[r2SCANh] pyrochlore-type indium disilicate, As(O) (4-fold site), 1 in 28 (remark: doubtful): calculated width of the largest electronic gap close to EF = 1.258 eV, calculated E_LUMO − E_HOMO = 1.258 eV
[HSE06 hybrid DFT] hexagonal Ag1 Al2 Au1 O4 [P-6m2]: calculated width of the largest electronic gap close to EF = 1.635 eV, calculated E_LUMO − E_HOMO = 1.635 eV
[HSE06 hybrid DFT] triclinic Cu2 Hf1 S2 Se1 [P-1]: calculated width of the largest electronic gap close to EF = 1.530 eV, calculated E_LUMO − E_HOMO = 1.530 eV
[HSE06 hybrid DFT] monoclinic ordered GaP0.25As0.75 [Pm], Ge(As) (site 5 of 6), 1 in 12: calculated width of the largest electronic gap close to EF = 1.259 eV, calculated E_LUMO − E_HOMO = 0.000 eV; vs expt.: GaP0.25As0.75 (alloy, F-43m): band gap 1.72 eV (film, photoluminescence)
[DFT (PBEsol)] orthorhombic Al6 As5 Sb1 [Pmm2], Si(Al) (site 1 of 4), 1 in 12: calculated width of the largest electronic gap close to EF = 0.661 eV, calculated E_LUMO − E_HOMO = 0.000 eV
[DFT-LDA] monoclinic Ga1 In3 S3 Te1 [Pm]: calculated width of the largest electronic gap close to EF = 1.002 eV, calculated E_LUMO − E_HOMO = 1.002 eV
[DD-r2SCANH] orthorhombic lanthanum tantalate [Cmc21], In(Ta), 1 in 4 (remark: doubtful): calculated width of the largest electronic gap close to EF = 2.982 eV
[r2SCAN meta-GGA] tetragonal silver gallium telluride [I-42d], Mo(Ag), 1 in 8: calculated width of the largest electronic gap close to EF = 0.213 eV, calculated E_LUMO − E_HOMO = 0.000 eV; vs expt.: undoped AgGaTe2 (chalcopyrite, I-42d): band gap 1.32 eV (direct)
[SCAN] orthorhombic cadmium stannate: calculated width of the largest electronic gap close to EF = 0.998 eV, calculated E_LUMO − E_HOMO = 0.998 eV
[DFT (PBEsol)] Rb2AsH [Cmcm]: calculated width of the largest electronic gap close to EF = 0.846 eV, calculated E_LUMO − E_HOMO = 0.846 eV
[evGW@r2SCAN] monoclinic Mg3 Se4 Te4 Zn5 [Pm]: calculated width of the largest electronic gap close to EF = 2.558 eV, calculated E_LUMO − E_HOMO = 2.558 eV
[rev-vdW-DF2] monoclinic titanium trisulfide [P21/m]: calculated width of the largest electronic gap close to EF = 0.258 eV, calculated E_LUMO − E_HOMO = 0.258 eV; vs expt.: optical gap 1.0 eV (rounded literature value)
[HSE06 hybrid DFT] Al5As4Sb [Cm], Ge substituting for As (site 2 of 2), 1 in 12: calculated width of the largest electronic gap close to EF = 1.509 eV, calculated E_LUMO − E_HOMO = 0.000 eV
[HSE06 hybrid DFT] monoclinic Li1 O6 Ru1 Sc2 [P21/c], neutral V(O) (site 2 of 3), 40-atom cell (remark: not the ground state): calculated width of the largest electronic gap close to EF = 1.097 eV, calculated E_LUMO − E_HOMO = 1.097 eV, total magnetic moment per cell = 10 Bohr magnetons, maximum local spin moment = 1.860 Bohr magnetons
[r2SCAN+D4] hexagonal As2 Ba3 P1 [P-62m], neutral O(i), 36-atom cell: calculated width of the largest electronic gap close to EF = 0.550 eV, calculated E_LUMO − E_HOMO = 0.550 eV
[r2SCAN0] CaY2Se4 [P2/m]: calculated width of the largest electronic gap close to EF = 2.930 eV, calculated E_LUMO − E_HOMO = 2.930 eV
[mTASK] trigonal Al1 In2 N6 Sc3 [P-3m1]: calculated width of the largest electronic gap close to EF = 2.528 eV, calculated E_LUMO − E_HOMO = 2.528 eV
[HSE06 hybrid DFT] trigonal Ga1 In1 N3 Sc1 [P3m1], Cd(Sc) (site 2 of 2), 1 in 6: calculated width of the largest electronic gap close to EF = 1.711 eV, calculated E_LUMO − E_HOMO = 0.000 eV, total magnetic moment per cell = 1 Bohr magnetons, maximum local spin moment = 0.116 Bohr magnetons
[r2SCAN meta-GGA] tetragonal ordered Mg0.25Zn0.75Se [I-42m], Hg(Zn) (site 1 of 2), 1 in 12: calculated width of the largest electronic gap close to EF = 1.931 eV, calculated E_LUMO − E_HOMO = 1.931 eV
[HISS] tetragonal Al1 As4 In4 Sb1 [I-4m2], Ga(Al), 1 in 5: calculated width of the largest electronic gap close to EF = 0.749 eV, calculated E_LUMO − E_HOMO = 0.749 eV
[HSE06 hybrid DFT] wolframite-type ScNbO4 [P2/c], Gd substituting for Sc, 1 in 4: calculated width of the largest electronic gap close to EF = 5.141 eV, calculated E_LUMO − E_HOMO = 5.141 eV, total magnetic moment per cell = 7 Bohr magnetons, maximum local spin moment = 6.837 Bohr magnetons; vs expt.: ScNbO4 (P2/c): optical gap 4.8 eV (from a fit with excitons, not a Tauc plot, at room temperature, by diffuse reflectance, on a powder)
[B3LYP] orthorhombic silica [Ibam], Ir(Si) (site 1 of 2), 1 in 12: calculated width of the largest electronic gap close to EF = 2.689 eV, calculated E_LUMO − E_HOMO = 2.689 eV, total magnetic moment per cell = 1 Bohr magnetons, maximum local spin moment = 0.630 Bohr magnetons; vs expt.: undoped SiO2 (phase not stated): band gap 9.0 eV (300 K)
[HSE06 hybrid DFT] cubic zinc peroxide [Pa-3]: calculated width of the largest electronic gap close to EF = 4.540 eV, calculated E_LUMO − E_HOMO = 4.540 eV; vs expt.: ZnO2 (Pa-3): band gap 4.6 eV (nanostructure, optical absorption)
[HSE06 hybrid DFT] hexagonal sodium diselenide [P63/mmc], Cl(Se), 1 in 16: calculated width of the largest electronic gap close to EF = 0.708 eV, calculated E_LUMO − E_HOMO = 0.643 eV, total magnetic moment per cell = 1 Bohr magnetons, maximum local spin moment = 0.460 Bohr magnetons
[HSE06 hybrid DFT] triclinic Ag1 In1 S5 Zn3 [P1], Te(S) (site 5 of 10), 1 in 20: calculated width of the largest electronic gap close to EF = 2.302 eV, calculated E_LUMO − E_HOMO = 2.302 eV
[EV93] monoclinic In2 O7 V2 [C2/m]: calculated width of the largest electronic gap close to EF = 2.084 eV, calculated E_LUMO − E_HOMO = 0.260 eV
[DD-PBE0] pyrite-type GeN2 [Pa-3]: calculated width of the largest electronic gap close to EF = 3.745 eV, calculated E_LUMO − E_HOMO = 3.745 eV
[GAM] Cu2CdGeSTe3 [Cm], P substituting for Te (site 1 of 2), 1 in 12: calculated width of the largest electronic gap close to EF = 0.272 eV, calculated E_LUMO − E_HOMO = 0.000 eV
[HSE06 hybrid DFT] chalcopyrite magnesium germanium phosphide, In(Ge), 1 in 10: calculated width of the largest electronic gap close to EF = 2.122 eV, calculated E_LUMO − E_HOMO = 0.000 eV; vs expt.: undoped MgGeP2 (sphalerite, F-43m): band gap 2.0 eV
[MS2] orthorhombic MgGeN2 [Pna21]: calculated width of the largest electronic gap close to EF = 3.050 eV, calculated E_LUMO − E_HOMO = 3.050 eV; vs expt.: MgGeN2 (Pna21): band gap 4.28 eV (film, optical transmittance)
[HSE06 hybrid DFT] trigonal O8 Si3 Ti1 [P3]: calculated width of the largest electronic gap close to EF = 6.253 eV, calculated E_LUMO − E_HOMO = 6.253 eV
[HSE06+D3(BJ)] monoclinic Ga1 In7 S1 Se7 [Pm]: calculated width of the largest electronic gap close to EF = 1.237 eV, calculated E_LUMO − E_HOMO = 1.237 eV